Calculated properties

When cubic Li2S is calculated with GW (G0W0 from PBE), the calculated smallest direct gap is 6.005 eV.
When rhombohedral MgSiN2 [R3m] (biaxial ε∥ = -1.5%, (0001) plane) is calculated with GGA-PBE, the strain normal to the (0001) plane is 0.494 %.
When hexagonal PtMo [P-6m2] is calculated with GGA-PBEsol, the volume is 15.0 Å³/atom.
When tetragonal SnZnO2 [P4mm] is calculated with PBE+D3(BJ), the static dielectric constant is 13.0.
We ran r²SCAN on rhombohedral Co3MnLi4O8 [R-3m] and found that its largest spin moment on one atom is 2.841 μB.
When hexagonal Al3Hf3C5 [P63/mmc] (biaxial ε∥ = +1%, (0001) plane) is calculated with GGA-PBEsol, the strain normal to the (0001) plane is -0.508 %.
When 3C-SiC (+3.6% strain along [110], no Poisson relaxation) is calculated with r²SCAN, the mean distance to the nearest neighbour is 1.892 Å, the shortest distance from Si to its first shell of neighbours is 1.892 Å and the longest distance from Si to its first shell of neighbours is 1.925 Å.
When WVC2 [Pmm2] (-2.25% biaxial strain in the (100) plane) is calculated with r²SCAN, the volume is 9.5 Å³/atom.
When tetragonal NbScO4 [P-4m2] is calculated with SCAN (remark: doubtful), the electron effective mass is 0.68 m_e.
When trigonal Cd2SbBr [P3m1] is calculated with PBE+D3, the density of states within about 0.4 eV of the Fermi level is 0.233 states/eV per atom.
When monoclinic VHfO4 [Pc] (at the lattice parameters of HfWO4) is calculated with GGA-PBEsol, the density of states within about 0.4 eV of the Fermi level is 0.297 states/eV per atom, the spin polarisation near the Fermi level is 97.41 % and the largest spin moment on one atom is 0.997 μB.
We ran mBJ on K3CO3F [R-3c] (+2% biaxial strain in the (10-10) plane) and found that its calculated smallest direct gap is 7.681 eV.
When orthorhombic GaInAsSb [Pmm2] is calculated with PET-OMAD-S (machine-learned potential), the shear modulus (Hill average) is 24.59 GPa, the Young's modulus (Hill average) is 63.35 GPa, the Poisson's ratio (Hill average) is 0.288, the Vickers hardness (empirical estimate) is 3.713 GPa, the longitudinal speed of sound in a polycrystal is 3.849 km/s and the transverse speed of sound in a polycrystal is 2.099 km/s.
When Ag2ZnSiSe4 [I-4] is calculated with PET-OMat-S (machine-learned potential), the shear modulus (Hill average) is 17.45 GPa, the Young's modulus (Hill average) is 47.01 GPa, the elastic constant C11 is 69.50 GPa, the elastic constant C12 is 44.74 GPa, the elastic constant C13 is 43.34 GPa and the elastic constant C33 is 60.46 GPa.
When orthorhombic MoHfN2 [Pmm2] (at the lattice parameters of WMoN2) is calculated with GGA-PBE, the density of states within about 0.2 eV of the Fermi level is 0.071 states/eV per atom.
When monoclinic BiLiBr4 [C2/m] is calculated with PBE+D3(BJ) (remark: doubtful), the hole mass (harmonic mean over directions) is 1.143 m_e.
We ran PBE+U on monoclinic NbNiCa2O6 [P21/m] and found that its formation energy is -2.72 eV/atom.
When BeMg3O4 [Cm] is calculated with MACE-MPA-0 (machine-learned potential), the volume is 10.9 Å³/atom.
We ran PET-MAD-S 1.6 (machine-learned potential) on tetragonal Ga2Zr3 [P4/mbm] and found that its volume is 20.0 Å³/atom. Experimentally, it has a volume of 19.94 Å³/atom (diffraction).
When hexagonal NiCu [P-6m2] is calculated with GGA-PBE (remark: doubtful), the density of states within about 0.2 eV of the Fermi level is 0.876 states/eV per atom, the spin polarisation near the Fermi level is -23.07 % and the largest spin moment on one atom is 0.180 μB.
We ran MACE-MPA-0 (machine-learned potential) on ZrHfN2 [P4/mmm] (on the lattice of ZrTiN2) and found that its lowest optical phonon at the zone centre (negative if imaginary) is 150.8 cm⁻¹.
When tetragonal NbLuO4 [P-4m2] is calculated with SevenNet-0 (machine-learned potential), the volume is 11.2 Å³/atom.
We ran SevenNet-l3i5+D3(BJ) (machine-learned potential) on orthorhombic SnCdO2 [Pmm2] and found that its formation energy is -1.06 eV/atom.
We ran PBE+U on Cs2Mn3O4 [C2/c] and found that its magnetic moment is 0.00 μB/atom.
When Ni3Sb [Pmmn] is calculated with MACE-MPA-0 (machine-learned potential), the formation energy is -0.15 eV/atom. In the lab, Ni3Sb (Pmmn) shows a formation enthalpy of -75.3 kJ/mol (δ).
When alpha-cristobalite SiO2 [P41212] (+2% uniaxial strain along [110]) is calculated with HSE06@PBE, the calculated band gap is 7.27 eV. When unstrained SiO2 (phase not stated) is measured, the band gap is 9.0 eV (indirect).
When tetragonal MnCsSb [P4/nmm] is calculated with GGA-PBEsol, the bulk modulus is 17 GPa.
When monoclinic Ge3Se2O4 [C2] is calculated with GGA-PBE (remark: doubtful), the hole mass (harmonic mean over directions) is 1.586 m_e.
When trigonal Ho2O2Te [P-3m1] is calculated with GGA-PBE (remark: doubtful), the density of states within about 0.2 eV of the Fermi level is 5.979 states/eV per atom and the spin polarisation near the Fermi level is -97.87 %.
When berthierite (FeSb2S4) [Pnma] (P = 2 GPa) is calculated with HSEsol, the calculated smallest direct gap is 1.839 eV.
When tetragonal Co3Mn [P4/mmm] is calculated with GGA-PBE, the magnetic moment is 2.12 μB/atom. Measurements on Co0.75Mn0.25 (alloy, Fm-3m) find a saturation moment per atom of 0.5 μB (magnetisation).
When AlB3N4 [C2/m] (+1% biaxial strain in the (001) plane) is calculated with r2SCAN+rVV10, the volume is 9.1 Å³/atom.